Computed values

At the PBEsol level, Ge₃Si₃N₈ in R3 (uniaxially strained by -2.4% along [0001]) shows a lattice parameter a of 9.419 Å, a lattice parameter c of 5.618 Å, a density ρ of 4.780 g/cm³, a mean NN distance of 1.759 Å, a shortest Ge–neighbor distance in the first coordination shell of 1.810 Å and a distance from Ge to its farthest first-shell neighbor of 1.844 Å.

According to PBEsol, W₃GeSi₅ in Fmm2 (at p = 2.5 GPa) (remark: doubtful) has an average DOS within approximately ±0.2 eV of the Fermi level of 0.094 states/eV per atom.

According to PBEsol, Ta₂NbC₃ in P6̄m2 (uniaxially strained by -2% along [0001]) (remark: doubtful: the k-mesh, or the interpolation on it, may be too coarse) has an E_strain of 10.37 meV/atom and a σ_uniaxial (tensile > 0) of -14.32 GPa.

At the LAK level, CaY2CrO6 in R-3 (at 4 GPa) shows a calculated band gap of 0.00 eV.

At the PBE level, TiSi2O6 in C222 (at 2 GPa) shows a V/N of 15.6 Å³/atom.

At the rVV10 level, TiMn₂ Laves phase (remark: doubtful: it includes the strain energy of another functional's geometry) shows an E_form of -0.28 eV/atom. In experiments on it, the formation enthalpy is -86.75 kJ/mol, or -0.2997 eV/atom (298 K, drop calorimetry).

According to rev-vdW-DF2, hexagonal BN ((0001) biaxial strain, ε = -1.5%) (remark: without LO-TO splitting) has an ω_max(Γ) of 1430 cm-1. As measured, unstrained BN (hexagonal, AA' stacking, P63/mmc) has a highest zone-centre phonon of 1366 cm⁻¹ (Raman spectroscopy).

At the PBE level, Nb₂CN in P3m1 (-3% axial strain along [11̄00] at fixed cross-section) (remark: doubtful) shows an average electron speed at the Fermi level of 3.407 10⁵ m/s.

According to PBEsol, an atomically thin sheet of TaSnSe₄ (uniaxial Δa/a0 = +3%, with a the shortest lattice vector) has an E_vac − EF of 5.32 eV.

At the PBEsol0 level, tetragonal perovskite PbTiO₃ (remark: doubtful: it includes the strain energy of another functional's geometry) shows a relative total energy (Pm3̄m phase taken as zero) of -23.42 meV/atom.

At the PBEsol level, K₂TaNbO₆ in Amm2 ((001) biaxial strain, ε = +0.75%) shows a V/N of 12.8 Å³/atom.

According to r2SCAN, LiCrOF₃ in P2₁ has a largest atomic spin magnetic moment of 2.260 μB.

According to HSE06, HfTiO₄ in P2₁ has a calculated band gap of 4.35 eV. In the lab, HfTiO4 (orthorhombic, Pbcn) shows an optical gap of 3.42 eV (film, annealed, indirect allowed transition, XPS Hf:Ti 0.38:0.62, optical absorption).

According to PBE, Zn₄AlVO₈ in P2/m (uniaxially strained by +1.6% along [001]) has a lattice parameter a of 5.229 Å, a length of lattice vector b of 2.970 Å, a lattice parameter c of 9.578 Å, a density ρ of 5.234 g/cm³, a mean NN distance of 1.909 Å and a shortest Al–neighbor distance in the first coordination shell of 1.936 Å.

According to PET-MAD-S 1.6 (machine-learned potential), Zr3Si3N8 in P-6 (+1.6% biaxial strain in the (0001) plane) has an E_strain of 5.450 meV/atom and an average in-plane stress (σxx + σyy)/2 (tensile > 0) of 4.084 GPa.

At the SevenNet-l3i5 (machine-learned potential) level, zinc-blende MoN (remark: without LO-TO splitting) shows an ω_max(Γ) of 390 cm-1.